At the DFT (PBE) level, nickeline (nickel arsenide) (+0.75% uniaxial strain along [11-20]) shows a unit-cell edge length c of 5.040 Å, a crystal density of 7.611 g/cm³, a mean NN distance of 2.455 Å, a shortest As–neighbor distance in the first coordination shell of 2.455 Å, a longest center-to-vertex distance in the As coordination polyhedron of 2.459 Å and a mean transverse strain ε_trans of -0.277 %. Experiment gives unstrained NiAs (B8_1, P63/mmc) a = 3.619, c = 5.044 Å. Experiment gives unstrained NiAs (nickeline, P63/mmc) a density of 7.78 g/cm³ (specific gravity).

According to DFT (PBEsol), 2H-gallium arsenide (-1% biaxial strain in the (10-10) plane) has a unit-cell edge length c of 6.509 Å, a crystal density of 5.382 g/cm³, a mean NN distance of 2.434 Å, a shortest Ga–neighbor distance in the first coordination shell of 2.434 Å, a longest center-to-vertex distance in the Ga coordination polyhedron of 2.443 Å and a strain along the (101̄0) plane normal of 0.570 %. When unstrained GaAs (P63mc) is measured, a = 3.989, c = 6.564 Å (powder). When unstrained GaAs (zincblende, F-43m) is measured, the density is 5.317 g/cm³.

At the DFT (PBEsol) level, Sr2ZrSnO6 (I4/m) (+2% biaxial strain in the (110) plane) shows a unit-cell edge length c of 8.408 Å, a crystal density of 5.780 g/cm³, a mean NN distance of 2.183 Å, a shortest Sr–neighbor distance in the first coordination shell of 2.636 Å, a longest center-to-vertex distance in the Sr coordination polyhedron of 2.869 Å and a strain along the (110) plane normal of -1.161 %.

At the r2SCAN meta-GGA level, ordered PdSe₀.₇₅S₁.₂₅ (R3) (+2% biaxial strain in the (10-10) plane) shows a unit-cell edge length c of 10.64 Å, a crystal density of 6.083 g/cm³, a mean NN distance of 2.263 Å, a shortest S–neighbor distance in the first coordination shell of 2.029 Å, a longest center-to-vertex distance in the S coordination polyhedron of 2.594 Å and a strain along the (101̄0) plane normal of -2.433 %.

According to DFT (PBEsol), Chevrel-phase Mo₆NaSe₈ (+2% biaxial strain in the (10-10) plane) has a unit-cell edge length c of 11.96 Å, a crystal density of 6.615 g/cm³, a mean NN distance of 2.550 Å, a shortest Se–neighbor distance in the first coordination shell of 2.494 Å, a longest center-to-vertex distance in the Se coordination polyhedron of 2.859 Å and a strain along the (101̄0) plane normal of -2.227 %. In the lab, unstrained Mo6NaSe8 (R-3) shows a = 9.572, c = 11.716 Å (300 K, diffraction).

At the DFT (PBEsol) level, C₇Ta₃Ti₂V₂ (R3̄m) (-0.75% biaxial strain in the (11-20) plane) shows a unit-cell edge length c of 51.68 Å, a crystal density of 9.842 g/cm³, a mean NN distance of 2.129 Å, a shortest C–neighbor distance in the first coordination shell of 2.084 Å, a longest center-to-vertex distance in the C coordination polyhedron of 2.192 Å and a strain along the (112̄0) plane normal of 0.446 %.

According to DFT (PBE), HInO₂ (Pmn2₁) (at 10 GPa) (remark: doubtful) has a unit-cell edge length c of 5.245 Å. As measured, HInO2 (Pmn21) has a = 3.27, b = 4.56, c = 5.26 Å (diffraction, on the paper's own axes).

At the PBE+D3(BJ) level, AuBr (P42/ncm) (-0.75% uniaxial strain along [100]) shows a unit-cell edge length c of 12.45 Å, a crystal density of 8.457 g/cm³, a mean NN distance of 2.493 Å, a shortest Br–neighbor distance in the first coordination shell of 2.493 Å, a longest center-to-vertex distance in the Br coordination polyhedron of 2.493 Å and a mean transverse strain ε_trans of 0.301 %. In experiments on unstrained AuBr (P42/ncm), a = 4.296, c = 12.146 Å (diffraction). In experiments on unstrained AuBr (phase not stated), the density is 7.9 g/cm³.